Calculated properties

| crystal | space group | case | functional | result | experiment |
|---|---|---|---|---|---|
| TaMoS3Se | P3m1 | P substituting for S (site 1 of 3), 1 in 12 | r²SCAN+D3(BJ) | ΔE_sub 2.22 eV | - |
| K2Ba3Sr3 | R3m | (11-20) surface, 7.1 Å film | SevenNet-l3i5 (machine-learned potential) | surface energy σ 0.03 J/m² | - |
| WVN2 | P63/mmc, no. 194 | neutral B at an interstitial site (B_i), supercell size: 32 atoms, reference: pure elements | DFT (PBE) | defect formation energy 3.84 eV | - |
| Ge3Si3N8 | R3 | Ga substituting for Ge, 1 in 6 | hybrid DFT (HSE06) | calculated widest DOS gap near the Fermi level E_F 4.130 eV; calculated energy separation between the highest filled and lowest empty states 0.000 eV; net μ_spin per cell 1 μ_B; largest single-site spin moment (m_max) 0.175 μ_B | - |
| Ga3PAs2 | Imm2 | (100) surface, 8.0 Å film | revPBE | electron affinity 3.71 eV | - |
| ScInGaN3 | Cm | - | DFT (PBEsol) | V/N 13.6 Å³/atom | - |
| CaTaO3 | Pm-3m, no. 221 | neutral Ca vacancy defect (Vac_Ca), supercell size: 40 atoms, reference: pure elements | MACE-MPA-0 (machine-learned potential) | defect formation energy 0.23 eV | - |
| ZrTi2N2O (110) | I4mm, no. 107 | 8.7-Å-thick slab | revPBE | WF 2.01 eV | - |
| AlInO3 | R32, no. 155 | - | SevenNet-l3i5+D3(BJ) (machine-learned potential) | bulk modulus 197 GPa | - |
| LaYO3 | P-3m1, no. 164 | - | MACE-MPA-0 (machine-learned potential) | V/N 15.2 Å³/atom | - |
| InP (110) | - | 10.5-Å-thick slab | DFT-LDA | electron affinity 4.47 eV | electron affinity 4.4 eV ((110) face, derived from the photoelectric threshold) |
| ScSbSe2Te | R3m | sheet, 1 layer | PBE+D3(BJ) | calculated VBM–CBM gap 1.32 eV | - |